First-principles data

Crystal & Space group & System & Method & Remark & Atomic volume [A^3/atom] & lab value \\
\hline
3R-tungsten disulphide & - & under 3 GPa pressure & GFN1-xTB (tight binding) & - & 16.2 & WS2 (R3m) at ambient pressure: volume 17.74 Å³/atom (diffraction) \\
MoCo3GeSi3 & R3 & at 4 GPa & DFT-LDA & - & 11.6 & - \\
TiNbMo2 & C2/m & - & DFT-LDA & - & 15.6 & - \\
W2Mo2S7Se & Pm & - & PBE+D3(BJ) & - & 17.7 & - \\
CrMoO6 & P4mm & - & r²SCAN & - & 13.7 & - \\
Sc2InN3 & C2/m & biaxial ε∥ = -2.4%, (001) plane & SevenNet-0 (machine-learned potential) & - & 11.6 & - \\
Sr2BiNbO6 & Amm2 & - & r²SCAN & - & 23.0 & - \\
WMo5C6 & Amm2 & -1.5% uniaxial deformation along [001] & MACE-MPA-0 (machine-learned potential) & - & 10.2 & - \\
zinc blende Sn0.5Ge0.5 & - & - & GGA-PBEsol & - & 28.5 & - \\
CdZrO2Br2 & P4mm & - & PBE+rVV10L & - & 19.6 & - \\
elpasolite Rb2KCrF6 & - & - & CHGNet 0.3.0 (machine-learned potential) & - & 18.1 & volume 17.14 Å³/atom (diffraction) \\
ordered GaP0.6Sb0.4 & R3m & - & r²SCAN & - & 23.6 & - \\
Mg10GeBi & C2 & +0.8% biaxial strain in the (001) plane & AM05 & - & 22.6 & - \\
AgPd2AuIn2 & P3m1 & biaxial ε∥ = -0.8%, (11-20) plane & PET-OMAD-S (machine-learned potential) & - & 16.9 & - \\
Ge7C & P-43m & - & GGA-PBEsol & - & 20.0 & - \\
ordered Ga1.5Al0.5NAs & Cmm2 & biaxial ε∥ = -0.5%, (001) plane & GGA-PBEsol & - & 16.2 & - \\
calcium titanium oxide & Imma & - & r²SCAN & - & 11.3 & CaTiO3 (Pnma): volume 11.17 Å³/atom (diffraction) \\
C54 titanium disilicide & - & biaxial ε∥ = -0.8%, (010) plane & GGA-PBE & - & 14.0 & unstrained TiSi2 (Fddd): volume 14.14 Å³/atom (diffraction) \\
WMo2Si6 & C222 & -2.4% uniaxial deformation along [001] & GGA-PBE & - & 13.4 & - \\
In3Pb & Cmmm & - & PET-OMAD-S (machine-learned potential) & doubtful & 26.8 & - \\
SmTe & Fm-3m & - & DFT-LDA & - & 30.8 & - \\
ferroelectric lithium tantalate & - & - & GGA-PBEsol & - & 10.5 & volume 10.56 Å³/atom (diffraction) \\
O3-potassium chromium disulfide & - & - & MACE-MPA-0 (machine-learned potential) & - & 20.5 & volume 19.99 Å³/atom (diffraction) \\
HfTi3O8 & Cm & -1.5% biaxial strain in the (100) plane & MACE-MPA-0+D3(BJ) (machine-learned potential) & - & 12.5 & - \\
ordered Ba0.5Ca0.5ZnGe & P-6m2 & - & MACE-MPA-0 (machine-learned potential) & - & 25.2 & - \\
zinc blende Si0.5Ge0.5 & - & +1% uniaxial deformation along [111] & GGA-PBEsol & - & 21.6 & - \\
NiNaF3 & Pm-3m & - & r²SCAN & doubtful & 11.7 & NiNaF3 (Pnma): volume 11.42 Å³/atom (diffraction) \\
CuGeO2 & P4/nmm & at 5 GPa & r²SCAN & - & 13.2 & - \\
Ta4VN5 & P-6m2 & -0.8% biaxial strain in the (0001) plane & SCAN & - & 10.2 & - \\
AlGa2N3 & Imm2 & - & MACE-MPA-0+D3(BJ) (machine-learned potential) & - & 11.1 & - \\
K2SnTe3 & Cmce & - & PET-OMAD-S (machine-learned potential) & - & 35.0 & volume 36.01 Å³/atom (170 K, diffraction) \\
Sb3InO4Se2 & Amm2 & under 16 GPa pressure & GGA-PBE & - & 15.3 & - \\